Calculated properties

Crystal	Space group	System	Functional	Remark	Result	experiment
CsZnBAsPO<sub>8</sub>	#1	-	r2SCAN	doubtful: it includes the strain energy of another functional's geometry	ΔH<sub>f</sub> -2.06 eV/atom	-
AlNbO<sub>4</sub>	#65	nitrogen atom occupying an oxygen lattice site (NO) (next to 1 Al and 2 Nb), 1 out of 16	LDA	-	length of lattice vector a 6.360 angstrom; cell length b 6.467 angstrom; c-axis length 2.962 angstrom; average bond length at the dopant site (3 nearest neighbors) 1.963 angstrom; ΔV/V (per-atom volumes) 0.649 %	-
rhombohedral CrCl<sub>3</sub>	-	-	LDA	-	maximum site-projected spin moment 2.759 μ_B	ordered moment 2.86 μB (for Cr, at 5.5 K, by neutron diffraction, on a single crystal)
NbMoN<sub>2</sub>	#187	neutral interstitial hydrogen (H<sub>i</sub>), supercell of 36 atoms	PBEsol	-	mean density of states in a window of roughly ±0.4 eV centred on E<sub>F</sub> 0.425 states/eV per atom	-
Ag<sub>3</sub>Cu<sub>5</sub>O<sub>4</sub>	#6	-	r2SCAN	-	calculated largest eigenvalue gap in the neighborhood of the Fermi level 0.536 eV; calculated gap between the highest occupied and lowest unoccupied levels 0.536 eV	-
delta-GaSe	#186	2D form, 3 layers thick	r2SCAN+rVV10	-	EA 3.74 eV	GaSe (phase not stated): electron affinity 3.35 eV
Mg<sub>3</sub>Zn<sub>2</sub>CdTe<sub>6</sub>	#157	(10-10) slab, 20.1 Å slab	PBE0@PBE	-	ionisation energy 6.34 eV	-
InGa<sub>2</sub>Al<sub>3</sub>N<sub>6</sub>	#8	neutral vacancy on the nitrogen sublattice (VN) (site 3 of 6), 24-site supercell, all Δμ = 0 relative to the elemental phases	PET-OMat-S (machine-learned potential)	-	ΔE<sub>f</sub> 3.57 eV	-